Q: What does HSE06 give for CaGeO3 in I41/a?
A: The energy of formation is -2.39 eV/atom.
Experiment gives CaGeO3 (P-1) a formation enthalpy of -1280 kJ/mol (298 K, thermochemical tables).

Task: estimate the HSE06 result for InAlF₄ in P4/mbm, #127.
Answer: energy of formation -3.04 eV/atom

Task: estimate the HSE06 result for DyAgS₂ in R3̄m, #166.
Answer: energy of formation -1.51 eV/atom

Q: What does r²SCAN give for Li₂PdGa in F4̄3m, #216?
A: The energy of formation is -0.54 eV/atom.

Q: What does r²SCAN give for monoclinic Nb6C5 in C2/m?
A: The energy of formation is -0.70 eV/atom.

Q: What does r²SCAN give for VRu₃ in P2₁/m, #11?
A: The energy of formation is -0.10 eV/atom.

Task: estimate the r²SCAN result for CsPd2Cu4P2 in P4/mmm.
Answer: energy of formation -0.28 eV/atom

Q: What does r2SCAN+rVV10 give for GeTa₂O₆ in C2/c, #15?
A: The energy of formation is -2.73 eV/atom.